With DFT (LDA), we obtain for a sheet of SiP (R3m) (1 layer) an electron effective mass of 0.25 m₀. Calculations on sulfur incorporated on the antimony sublattice (SSb) in a sheet of SbSeO (on 1 of 10 sublattice sites) with hybrid DFT (HSE06) (remark: doubtful: the cell isn't fully relaxed) yield a CBM depth below vacuum of 4.18 eV. Calculations on the monoclinic Cu4Ni3Hf2(001) surface (C2/m) (6.0 Å thick film) with vdW-DF-C09 (remark: doubtful: it includes the strain energy of another functional's geometry) yield a surface energy of 2.32 J/m^2. Calculations on Hf4TeSe3H4I4 (R3m) with GW (G0W0@PBEsol) yield a calculated band gap of 2.58 eV. Calculations on the monoclinic Ti3Te4(110) surface (C2/m) (10.7 Å thick film) with MVS yield a work function Φ of 4.60 eV. With hybrid DFT (HSE06), we obtain for a neutral scandium monovacancy (VSc) (site 3 of 3) in triclinic Sc3PTe (P-1) (30-atom supercell, referenced to the pure elements) (remark: doubtful: it includes the strain energy of another functional's geometry) a formation energy E_f of 1.34 eV. Calculations on the orthorhombic Ni3Fr2Te4(110) surface (Fmmm) (8.6 Å thick film) with r2SCAN+rVV10 yield a calculated band gap of 0.00 eV. With hybrid DFT (HSE06), we obtain for the (110) surface of Ti3IrO (Cmcm) (11.4 Å film) (remark: doubtful: it includes the strain energy of another functional's geometry) a surface energy of 2.27 J/m^2. With HISS, we obtain for the tetragonal CuBO2(110) surface (I-42d) (9.1 Å thick film) a CBM depth below vacuum of 2.45 eV. Calculations on P substituting for Ti in TiO2-II (Pbcn) (1 in 16) with GFN1-xTB (tight binding) yield a calculated widest DOS gap near the Fermi level E_F of 2.085 eV and a calculated E_gap (HOMO-LUMO) of 0.000 eV. When TiO2 (Pbcn) is measured, the band gap is 3.18 eV (powder, nanostructure, valence-loss EELS and UV-VIS diffuse reflectance). Calculations on cadmium incorporated on the indium sublattice (CdIn) in orthorhombic BiInMg2 (Pmmn) (on 1 of 8 sublattice sites) with hybrid DFT (HSE06) yield a density of states within about 0.4 eV of the Fermi energy of 0.395 states/eV per atom. Calculations on Sc substituting for Zr in ZrPtGa (P-62c) (1 in 12) with r2SCAN+SOC (remark: doubtful: it includes the strain energy of another functional's geometry) yield a ΔE_sub of -0.23 eV. Calculations on Ba substituting for Cs (3-fold site) in Cs4In2S5 (P-1) (1 in 16) with PBEsol+D3(BJ) yield a calculated widest DOS gap near the Fermi level E_F of 2.129 eV and a calculated E_gap (HOMO-LUMO) of 0.000 eV. With DFT (r2SCAN), we obtain for orthorhombic Ni5FeB6 (Amm2) a cell parameter a of 8.909 Å, a cell parameter along the b axis of 2.914 Å and a c-axis length of 7.313 Å. With DFT (r2SCAN), we obtain for tellurium incorporated on the magnesium sublattice (TeMg) in MgGeO3 ilmenite (on 1 of 8 sublattice sites) a calculated E_gap (HOMO-LUMO) of 1.461 eV. Calculations on orthorhombic Zn3Rb2S4 (Ibam) with hybrid DFT (HSE06) yield a calculated widest DOS gap near the Fermi level E_F of 3.849 eV and a calculated E_gap (HOMO-LUMO) of 3.849 eV. Calculations on antimony incorporated on the tin sublattice (SbSn) in tetragonal Sn2GaPtBa (I4mm) (25% Sb-doped) with WC yield a density of states within about 0.4 eV of the Fermi energy of 0.355 states/eV per atom. Calculations on neutral antisite tellurium on the mercury sublattice (TeHg) (site 2 of 2) in monoclinic ordered Cd0.6Hg0.4Te (Cm) (30-atom supercell, referenced to the pure elements) with DFT (r2SCAN) yield a formation energy E_f of 1.65 eV. With DFT-PBEsol, we obtain for a neutral antimony monovacancy (VSb) in monoclinic ordered GaP0.25As0.5Sb0.25 (Pm) (32-atom host supercell) a calculated E_gap (HOMO-LUMO) of 0.000 eV. With DFT (r2SCAN), we obtain for the monoclinic ordered CoSn0.5Ge0.5(001) surface (P21/c) (13.4 Å thick film) a surface energy of 2.09 J/m^2. Calculations on aluminum incorporated on the magnesium sublattice (AlMg) (site 2 of 2) in tetragonal ordered Mg0.625Zn0.375O (I4/mmm) (on 1 of 10 sublattice sites) with r2SCAN+D3(BJ)-ATM (remark: doubtful) yield a net μ_spin per cell of 0.194 μB and a largest single-site spin moment (m_max) of 0.034 μB. Calculations on Nb substituting for Sc (14-fold site) in Mg5Sc3 (Cmmm) (1 in 12) with r2SCAN+rVV10 yield a density of states within about 0.4 eV of the Fermi energy of 0.772 states/eV per atom. With DFT-PBEsol, we obtain for orthorhombic AlIn5As3Sb3 (Amm2) a density of states within about 0.4 eV of the Fermi energy of 0.359 states/eV per atom. With vdW-DF3-opt2, we obtain for the orthorhombic V3SiC(001) surface (Pnma) (22.2 Å thick film) a work function Φ of 4.48 eV. With hybrid DFT (HSE06), we obtain for the tetragonal Al2ScSi(100) surface (I-4m2) (9.7 Å thick film) a density of states within about 0.2 eV of the Fermi energy of 0.365 states/eV per atom. With r2SCAN+SOC, we obtain for neutral boron at an interstitial site (B_i) in tetragonal La2CaSi2 (P4/mbm) (30-atom host supercell) a density of states within about 0.4 eV of the Fermi energy of 0.425 states/eV per atom. Calculations on La3GeSe2 (Immm) with DFT (r2SCAN) yield a cell parameter a of 4.380 Å, a cell parameter along the b axis of 6.158 Å and a c-axis length of 13.12 Å. Calculations on tetragonal Al3AuRu2 (P4/mmm) with hybrid DFT (HSE06) yield a density of states within about 0.2 eV of the Fermi energy of 0.175 states/eV per atom. With PBEsol+D3(BJ), we obtain for a freestanding sheet of monoclinic Ga6Se5S (Cm) (1-layer) (remark: doubtful) a CBM depth below vacuum of 3.66 eV. Calculations on L12 Co3Ti with vdW-DF-cx yield a density of states within about 0.4 eV of the Fermi energy of 1.269 states/eV per atom, a spin polarization around the Fermi energy of -48.08 % and a largest single-site spin moment (m_max) of 1.001 μB. With DFT (r2SCAN), we obtain for a neutral potassium monovacancy (VK) in orthorhombic KH2CoPO5 (Pmn21) (40-atom supercell, referenced to the pure elements) (remark: doubtful) a formation energy E_f of 3.76 eV. Calculations on S substituting for Se in Sc2Se (P63/mmc) (1 in 8) with rVV10 yield a density of states within about 0.4 eV of the Fermi energy of 1.331 states/eV per atom.